Simulation summary

| crystal | space group | method | result | measured |
|---|---|---|---|---|
| Mn2Co2RhSb | #99 | r²SCAN | largest local moment 3.68 μB; Js 1.44 T; spin polarization ratio at the Fermi energy (absolute value) 87 %; energy of the lowest non-ferromagnetic order relative to the ferromagnetic state 43 meV per magnetic atom | - |
| RuIrZn2 | R-3m | r²SCAN | largest local moment 0.90 μB; Js 0.00 T; spin polarization ratio at the Fermi energy (absolute value) 0.0 %; energy of the lowest non-ferromagnetic order relative to the ferromagnetic state -18 meV per magnetic atom | - |
| CuO | P42/mmc | r²SCAN | largest local moment 0.57 μB; Js 0.00 T; energy of the lowest non-ferromagnetic order relative to the ferromagnetic state -40 meV per magnetic atom | CuO (monoclinic, C2/c): ordered moment 0.6 μB (for Cu) |
| NaCrF3 | C2/c | r²SCAN | largest local moment 3.06 μB; Js 0.00 T; energy of the lowest non-ferromagnetic order relative to the ferromagnetic state -6 meV per magnetic atom | - |
| chromium thiobromide | #216 | r2SCAN+rVV10 | largest local moment 2.81 μB; Js 0.53 T; energy of the lowest non-ferromagnetic order relative to the ferromagnetic state 1 meV per magnetic atom | CrSBr (Pmmn): ordered moment 3.09 μB (for Cr, at 1.8 K, by neutron diffraction, on a powder); CrSBr (orthorhombic layered van der Waals, Pmmn): saturation moment per atom 0.9167 μB (single crystal, in a saturating field, magnetization) |
| AgCuNiF6 | Pc | r2SCAN+U | largest local moment 1.64 μB; Js 0.00 T; spin polarization ratio at the Fermi energy (absolute value) 100 %; energy of the lowest non-ferromagnetic order relative to the ferromagnetic state -170.4 meV per magnetic atom | - |
| LaFeMoO6 | #11 | r²SCAN | largest local moment 3.86 μB; Js 0.00 T; energy of the lowest non-ferromagnetic order relative to the ferromagnetic state -19 meV per magnetic atom | - |
| Mn(NH2)2 | C2/m | r²SCAN | largest local moment 3.79 μB; Js 0.00 T; energy of the lowest non-ferromagnetic order relative to the ferromagnetic state -262 meV per magnetic atom | - |
| Cs2Ta2VO8 | #100 | r2SCAN+U | largest local moment 0.73 μB; Js 0.00 T; energy of the lowest non-ferromagnetic order relative to the ferromagnetic state -1 meV per magnetic atom | - |
| CeCu3Os4O12 | #204 | r2SCAN+U | largest local moment 0.97 μB; Js 0.48 T; spin polarization ratio at the Fermi energy (absolute value) 77 % | - |
| Sr4NiCo2O9 | #12 | r²SCAN | largest local moment 2.49 μB; Js 0.01 T; spin polarization ratio at the Fermi energy (absolute value) 4 %; energy of the lowest non-ferromagnetic order relative to the ferromagnetic state -12 meV per magnetic atom | - |
| Mg4Co2GeO8 | #139 | r2SCAN+U | largest local moment 2.57 μB; Js 0.00 T; energy of the lowest non-ferromagnetic order relative to the ferromagnetic state -84 meV per magnetic atom | - |
| CsNiI3 | #194 | r2SCAN+rVV10 | largest local moment 1.36 μB; Js 0.00 T; energy of the lowest non-ferromagnetic order relative to the ferromagnetic state -137 meV per magnetic atom | - |
| CeCd3As3 | #194 | r²SCAN | largest local moment 1.03 μB | - |
| Ra2BiFeO6 | #225 | r2SCAN+U | largest local moment 3.94 μB; Js 0.00 T; energy of the lowest non-ferromagnetic order relative to the ferromagnetic state -123 meV per magnetic atom | - |
| C15 LaFe2 | Fd-3m | r²SCAN | largest local moment 2.67 μB; Js 0.89 T; spin polarization ratio at the Fermi energy (absolute value) 64 %; energy of the lowest non-ferromagnetic order relative to the ferromagnetic state 42 meV per magnetic atom | - |